HSE run on ZnBe3Te4 (space group P-43m, #215) finished: calculated lowest direct bandgap = 2.65 eV, density = 5.23 g cm⁻³, E_hull (compound itself excluded from the hull) = 23 meV/atom
the Bethe-Salpeter equation (on r2SCAN's bands) run on Cs2H(SH) (space group I4/m, #87) finished: BSE binding energy of the lowest singlet exciton = 0.479 eV, energy spacing from the lowest singlet exciton (S_1) to the first nondark one = 0.000 meV
r2SCAN+rVV10 run on NiBi6Br (space group Cm, #8) finished: ħω_p (max) = 3.60 eV, maximum-to-median ratio of the three principal plasma frequencies = 3.3
r2SCAN+rVV10 run on rock-salt RbBr (space group Fm-3m, #225) finished: volume per atom = 40.1 Å³ per atom; vs measured: volume 40.65 Å³/atom (diffraction)